CsPaS$_{3}$ (space group No. 194) by r2SCAN → volume 32.5 Å³ per atom
WI$_{2}$Cl$_{4}$ (space group No. 8) by HSEsol → volume 31.8 Å³ per atom
BiSc$_{2}$Se$_{3}$I$_{3}$ (space group No. 11) by r2SCAN+D4 → volume 33.5 Å³ per atom
K$_{2}$HfP$_{2}$ (space group No. 72) by PBE → volume 32.1 Å³ per atom
BaSrYNbO$_{6}$ (space group No. 216) by r2SCAN → volume 14.8 Å³ per atom
RbInS$_{2}$ (space group No. 119) by r2SCAN → volume 27.6 Å³ per atom [experimental value: RbInS2 (C2/c): volume = 29.33 Å³/atom (diffraction)]
Rb$_{2}$AgBr$_{3}$ (space group No. 62) by HSEsol → volume 34.0 Å³ per atom
silicon carbide (space group No. 39) by PBE → volume 11.2 Å³ per atom [experimental value: SiC (R3m): volume = 10.36 Å³/atom (diffraction)]
KMg$_{2}$InS$_{4}$ (space group No. 121) by r2SCAN → volume 25.2 Å³ per atom
BaFeCu5As2 (space group Pmm2) by r2SCAN+rVV10 → volume 17.0 Å³ per atom
BaAgF$_{4}$ (space group No. 140) by r2SCAN+rVV10 → volume 17.3 Å³ per atom
BaPbF4 (space group P4/nmm) by HSE06+D3 → volume 17.2 Å³ per atom
Y$_{2}$NiZnSi$_{2}$ (space group No. 25) by r2SCAN → volume 18.9 Å³ per atom
GdTiGe (space group No. 139) by PBE → volume 21.6 Å³ per atom [experimental value: volume = 21.17 Å³/atom (diffraction)]
Ba$_{3}$Tb$_{8}$C$_{4}$Cl$_{14}$ (space group No. 147) by r2SCAN+rVV10 → volume 26.5 Å³ per atom
CsInBr$_{4}$ (space group No. 36) by r2SCAN+rVV10 → volume 36.2 Å³ per atom